Simulation summary

SnSr3Se [P3m1], lattice fixed to that of Sr3GeSe; DFT-PBEsol; computed band gap 0.45 eV
TaInAs2Cl2 [Pm]; hybrid DFT (HSE06); computed band gap 0.00 eV
SiGe3O8 [Immm]; DFT-PBE; computed band gap 1.91 eV
AlBN2 [Amm2]; HSE06@PBE; computed band gap 4.28 eV
As3Sb [Pm], -1.6% uniaxial strain along [001]; PBEsol+D3(BJ); computed band gap 0.00 eV
W2Se3S, sheet; DFT (LDA); computed band gap 1.71 eV
wurtzite ZnO; GW (G0W0@PBE); computed band gap 1.74 eV; vs measured: band gap 3.4 eV (0 K)
Al2InAs2Sb [Imm2], -3% [001] uniaxial strain, lateral dimensions fixed; hybrid DFT (HSE06); computed band gap 1.24 eV
Al2GaN3 [Immm], +2% (001) biaxial strain; HSE06@PBE; computed band gap 3.47 eV; vs measured: Al2GaN3 (alloy, P63mc): band gap 4.87 eV (film, optical transmittance and reflectance)
Li2AlInTe4 [I-4]; mBJ; computed band gap 2.36 eV
Na2SnCSiO7 [P21/m]; DFT-PBEsol; computed band gap 3.24 eV
cubic perovskite PbRbI3; PBE+D3; computed band gap 1.28 eV
PtCoLaSi2 [I-4m2]; DFT-PBEsol; computed band gap 0.00 eV
CdMnTe2 [P4/mmm]; DFT-PBE (remark: not the ground state); computed band gap 0.00 eV; vs measured: CdMnTe2 (alloy, F-43m): band gap 2.2 eV (293 K, optical absorption edge)
Al3PAs2 [P3m1], +4.5% shear, axes [11-20] and [0001]; PBE+D3; computed band gap 1.24 eV
Ni2PtFe [R-3m], uniaxial strain ∥ [0001]: +1%; DFT-PBEsol; computed band gap 0.00 eV
CuSn2SbBr8 [P4mm]; hybrid DFT (HSE06); computed band gap 1.56 eV
ordered PbHf0.5Ti0.5O3 [Pmm2]; DFT (LDA); computed band gap 2.32 eV
NbTa2N3 [P3], -2.4% [11-20] uniaxial strain, lateral dimensions fixed; RPBE; computed band gap 0.00 eV
ordered Ge1.5Si1.5N4 [C2], +3% (001) biaxial strain; HSE06@PBE; computed band gap 3.86 eV
IrTiSi2 [P2_1/m]; LAK; computed band gap 0.00 eV
VInO4 [Cmmm]; GW (G0W0@PBE); computed band gap 1.63 eV
CuPt-ordered Ga2PAs [R3m], +1% uniaxial strain along [11-20]; HSE06@PBE; computed band gap 1.42 eV; vs measured: unstrained Ga2PAs (alloy, F-43m): band gap 2.0 eV (300 K)
SnS2, two-dimensional (2D) nanosheet; DFT (LDA); computed band gap 1.47 eV
AlBNP [P-6m2]; DFT (LDA); computed band gap 0.72 eV
cubic AlPt3, uniaxial strain ∥ [110]: +1.5%; SCAN; computed band gap 0.00 eV
SnHfSr2O6 [P4/mmm]; HSE06@PBE; computed band gap 4.02 eV
Pt5Mo [Cm], +2% (001) biaxial strain; DFT (LDA); computed band gap 0.00 eV
RuZrVN3 [P-6]; DFT-PBE; computed band gap 0.00 eV
NaAuTe [P63/mmc], +1% uniaxial strain along [0001], other dimensions held; B3LYP; computed band gap 0.58 eV
BaSe3 [P-42_1m], uniaxial strain ∥ [100]: +1.5%; hybrid DFT (HSE06); computed band gap 1.71 eV; vs measured: unstrained BaSe3 (P-421m): band gap 1.6 eV (powder, optical absorption edge)
RuSe2 [Pnnm], -0.8% uniaxial strain along [010]; GW (G0W0@PBE); computed band gap 0.70 eV; vs measured: unstrained RuSe2 (Pa-3): optical gap 1.0 eV (298 K)